DFT (PBEsol) run on TaPdS2 [R-3m, rhombohedral] finished: density = 8.514 g/cm³, mean distance to the nearest neighbour = 2.313 Å, lattice constant a = 3.196 Å, lattice constant c = 23.25 Å, mean distance from the Ta site to its 6 nearest neighbours = 2.447 Å
DFT (r2SCAN) run on ScAl2F9 [P-3m1] finished: density = 2.854 g/cm³, mean distance to the nearest neighbour = 1.818 Å, lattice constant a = 5.269 Å, lattice constant c = 6.531 Å, mean distance from Al to its 6 nearest neighbours = 1.807 Å, mean distance from Sc to its 6 nearest neighbours = 1.999 Å
DFT (r2SCAN) run on InGa5NPSb4 [Pmm2, orthorhombic] finished: density = 5.603 g/cm³, mean distance to the nearest neighbour = 2.344 Å, lattice constant a = 4.138 Å, lattice constant b = 12.34 Å, lattice constant c = 5.778 Å, mean distance from In to its nearest neighbour = 2.344 Å
DFT (r2SCAN) run on Cu2In2S3O [Cm, monoclinic] finished: density = 4.835 g/cm³, mean distance to the nearest neighbour = 2.090 Å, lattice constant a = 13.50 Å, lattice constant b = 3.751 Å, lattice constant c = 6.412 Å, β of the conventional cell = 97.38 °
DFT (r2SCAN) run on AlMo5 [Cmmm, orthorhombic] finished: density = 9.070 g/cm³, mean distance to the nearest neighbour = 2.678 Å, lattice constant a = 4.424 Å, lattice constant b = 9.409 Å, lattice constant c = 4.457 Å, mean distance from the Al site to its 8 nearest neighbours = 2.751 Å
DFT (PBEsol) run on Co4Al3Si [P4/mmm, tetragonal] finished: density = 6.481 g/cm³, mean distance to the nearest neighbour = 2.405 Å, lattice constant a = 2.794 Å, lattice constant c = 11.31 Å, mean distance from the Si site to its 8 nearest neighbours = 2.362 Å
DFT (PBEsol) run on Ti6HfTa2In3 [Cmmm, orthorhombic] finished: density = 8.960 g/cm³, mean distance to the nearest neighbour = 2.815 Å, lattice constant a = 4.731 Å, lattice constant b = 14.17 Å, lattice constant c = 6.482 Å, mean distance from the Ta site to its 8 nearest neighbours = 2.793 Å
DFT (PBEsol) run on K2SrCdBiSb [I2_12_12_1, orthorhombic] finished: density = 4.615 g/cm³, mean distance to the nearest neighbour = 3.291 Å, lattice constant a = 7.180 Å, lattice constant b = 7.185 Å, lattice constant c = 16.99 Å, mean distance from the Sr site to its 12 nearest neighbours = 3.562 Å
DFT (r2SCAN) run on RhAl2In [I-4m2, tetragonal] finished: density = 7.032 g/cm³, mean distance to the nearest neighbour = 2.821 Å, lattice constant a = 3.989 Å, lattice constant c = 8.064 Å, mean distance from the Al site to its 12 nearest neighbours = 2.831 Å
DFT (PBEsol) run on YTiZr [P3m1, trigonal] finished: density = 5.573 g/cm³, mean distance to the nearest neighbour = 3.019 Å, lattice constant a = 3.179 Å, lattice constant c = 7.762 Å, mean distance from the Ti site to its 12 nearest neighbours = 3.122 Å
DFT (r2SCAN) run on CaAgP [F-43m, cubic] finished: density = 4.527 g/cm³, mean distance to the nearest neighbour = 2.772 Å, lattice constant a = 6.403 Å, mean distance from the P site to its 4 nearest neighbours = 2.772 Å
DFT (r2SCAN) run on TaNbAu3 [Cmcm] finished: density = 16.50 g/cm³, mean distance to the nearest neighbour = 2.874 Å, lattice constant a = 4.112 Å, lattice constant b = 20.61 Å, lattice constant c = 4.109 Å, mean distance from Nb to its 12 nearest neighbours = 2.895 Å
DFT (r2SCAN) run on Ni2B [I4/mcm] finished: density = 8.323 g/cm³, mean distance to the nearest neighbour = 2.111 Å, lattice constant a = 4.927 Å, lattice constant c = 4.215 Å, mean distance from the Ni site to its 15 nearest neighbours = 2.446 Å [observed: density = 7.9 g/cm³ (CuAl2 type), a = 4.991, c = 4.247 Å (diffraction)]
DFT (r2SCAN) run on ZnScZr2 [P4mm, tetragonal] finished: density = 5.750 g/cm³, mean distance to the nearest neighbour = 2.964 Å, lattice constant a = 3.237 Å, lattice constant c = 8.071 Å, mean distance from the Zn site to its 12 nearest neighbours = 3.012 Å
hybrid DFT (HSE06) run on Pb2LaNbO6 [I4/m, tetragonal] finished: density = 8.073 g/cm³, mean distance to the nearest neighbour = 2.151 Å, lattice constant a = 5.942 Å, lattice constant c = 8.649 Å, mean distance from the Pb site to its 8 nearest neighbours = 2.804 Å
DFT (r2SCAN) run on Lu2PtO2 [I4/mmm, tetragonal] finished: density = 11.83 g/cm³, mean distance to the nearest neighbour = 2.370 Å, lattice constant a = 3.687 Å, lattice constant c = 11.91 Å, mean distance from the Lu site to its 4 nearest neighbours = 2.165 Å
DFT (r2SCAN) run on NaAgPtF6 [P312, trigonal] finished: density = 5.426 g/cm³, mean distance to the nearest neighbour = 2.053 Å, lattice constant a = 5.855 Å, lattice constant c = 4.536 Å, mean distance from the Na site to its 6 nearest neighbours = 2.421 Å
DFT (PBEsol) run on orthorhombic cobalt diselenide [Pnnm, orthorhombic] finished: density = 7.300 g/cm³, mean distance to the nearest neighbour = 2.354 Å, lattice constant a = 4.808 Å, lattice constant b = 5.724 Å, lattice constant c = 3.586 Å, mean distance from the Se site to its 3 nearest neighbours = 2.363 Å [observed: density = 7.23 g/cm³ (hastite (marcasite type))]
DFT (r2SCAN) run on stannite-type copper cadmium tin selenide finished: density = 5.699 g/cm³, mean distance to the nearest neighbour = 2.472 Å, lattice constant a = 5.852 Å, lattice constant c = 11.47 Å, mean distance from the Cd site to its 4 nearest neighbours = 2.661 Å [observed: density = 5.78 g/cm³ (tetragonal, calculated from X-ray cell), a = 5.819 Å (tetragonal)]
DFT (r2SCAN) run on HfMgAl2 [P4/mmm, tetragonal] finished: density = 5.947 g/cm³, mean distance to the nearest neighbour = 2.924 Å, lattice constant a = 4.194 Å, lattice constant c = 4.075 Å, mean distance from the Mg site to its 12 nearest neighbours = 2.938 Å
hybrid DFT (HSE06) run on Cs3SeO4F [P-43m, cubic] finished: density = 4.114 g/cm³, mean distance to the nearest neighbour = 2.267 Å, lattice constant a = 6.094 Å, mean distance from the Se site to its 4 nearest neighbours = 1.642 Å
DFT (r2SCAN) run on NbVAl2 [I4/mmm] finished: density = 5.325 g/cm³, mean distance to the nearest neighbour = 2.732 Å, lattice constant a = 3.864 Å, lattice constant c = 8.262 Å, mean distance from the Nb site to its 12 nearest neighbours = 2.796 Å
DFT (r2SCAN) run on Hf3NbBi2P2 [P3m1, trigonal] finished: density = 11.04 g/cm³, mean distance to the nearest neighbour = 2.650 Å, lattice constant a = 3.814 Å, lattice constant c = 13.23 Å, mean distance from the Nb site to its 3 nearest neighbours = 2.499 Å
DFT (r2SCAN) run on TiTaZn4 [P4/mmm] finished: density = 9.134 g/cm³, mean distance to the nearest neighbour = 2.671 Å, lattice constant a = 2.840 Å, lattice constant c = 11.05 Å, mean distance from the Ta site to its 12 nearest neighbours = 2.822 Å